DFT results

[PET-OMat-S (machine-learned potential)] ordered Ga0.75Al0.25N [R3m], [11-20] axis strained uniaxially by +1.6%: cell volume per atom = 11.6 Å^3/atom
[HISS] Sn3PbSi2 [Imm2]: cell volume per atom = 29.8 Å^3/atom
[r2SCAN+SOC] kesterite Ag2ZnSnTe4, biaxially strained by +0.75% in the (001) plane: cell volume per atom = 32.4 Å^3/atom
[DFT (LDA)] vanadium monoarsenide [I41md]: cell volume per atom = 14.3 Å^3/atom
[PET-OMAD-S (machine-learned potential)] Li3Te2 [P-3m1]: cell volume per atom = 22.7 Å^3/atom
[hybrid DFT (HSE06)] BaAu2SiSe4 [I222]: cell volume per atom = 28.2 Å^3/atom
[DFT (PBEsol)] strontium orthogermanate [Ama2], biaxially strained by -1% in the (010) plane: cell volume per atom = 15.2 Å^3/atom
[PET-MAD-S 1.6+D3(BJ) (machine-learned potential)] HfZrS4 [C2/m], -4.5% uniaxial strain along [010]: cell volume per atom = 22.4 Å^3/atom
[DFT (r2SCAN)] Si3CO8 [P1]: cell volume per atom = 14.0 Å^3/atom
[DFT (PBEsol)] Mg4AsPN6 [Cm]: cell volume per atom = 11.4 Å^3/atom
[HSEsol] Cu2AlBSe4 [I-4]: cell volume per atom = 18.8 Å^3/atom
[PET-OMat-S (machine-learned potential)] Ba2AuIn3 [Cm]: cell volume per atom = 32.0 Å^3/atom
[DFT (PBEsol)] CeFeGe3 [I4mm], -1% uniaxial strain along [001]: cell volume per atom = 17.5 Å^3/atom
[rev-vdW-DF2] MgZn3O4 [Amm2]: cell volume per atom = 12.7 Å^3/atom
[r2SCAN+D3(BJ)-ATM] PtCuZn4 [C2/m]: cell volume per atom = 13.4 Å^3/atom
[DFT (r2SCAN)] NiPdAg4 [Pmmm]: cell volume per atom = 15.7 Å^3/atom
[hybrid DFT (HSE06)] NaLiTe [P42/mmc]: cell volume per atom = 28.0 Å^3/atom; vs experimental value: NaLiTe (Pnma): volume 25.07 Å³/atom (diffraction)
[MACE-MPA-0 (machine-learned potential)] AlSiP [R3m]: cell volume per atom = 20.8 Å^3/atom
[HSE03] PtIr2Cu3 [P-6m2], +2.25% biaxial strain in the (0001) plane: cell volume per atom = 13.8 Å^3/atom
[DFT (PBEsol)] Ta2Pb2CGe3 [Pmm2]: cell volume per atom = 24.1 Å^3/atom
[DFT (r2SCAN)] SrCuF4 [I4/mcm]: cell volume per atom = 14.1 Å^3/atom; vs experimental value: volume 14.16 Å³/atom (diffraction)
[GFN1-xTB (tight binding)] lonsdaleite (C) [P63/mmc]: cell volume per atom = 5.6 Å^3/atom; vs experimental value: volume 5.56 Å³/atom (diffraction)
[DFT (PBEsol)] ordered AuAlS0.5Te0.5Se [C2]: cell volume per atom = 23.9 Å^3/atom
[SG4] TiW5 [P-3m1]: cell volume per atom = 15.6 Å^3/atom
[PET-OMat-S (machine-learned potential)] NiPdIn4 [P4/mmm]: cell volume per atom = 21.4 Å^3/atom
[r2SCAN+D3(BJ)-ATM+SOC] BiInS3 [Cmc21]: cell volume per atom = 26.9 Å^3/atom
[DFT (r2SCAN)] ScInW2O8 [P-3m1], at 6 GPa: cell volume per atom = 16.0 Å^3/atom
[PET-OMat-S (machine-learned potential)] LaScS2 [R3m]: cell volume per atom = 21.7 Å^3/atom
[r2SCAN+SOC] TaNb2Mo5 [I4/mmm], biaxially strained by -1% in the (001) plane: cell volume per atom = 16.2 Å^3/atom
[PET-OMAD-S (machine-learned potential)] ordered Sc0.5Al0.5N [R3m]: cell volume per atom = 12.3 Å^3/atom
[MACE-MPA-0 (machine-learned potential)] MgScGa2 [P4/mmm]: cell volume per atom = 18.5 Å^3/atom
[r2SCAN+D3(BJ)] α-AgGaO2 [R-3m]: cell volume per atom = 11.8 Å^3/atom; vs experimental value: AgGaO2 (Pna21): volume 13.59 Å³/atom (293 K, diffraction)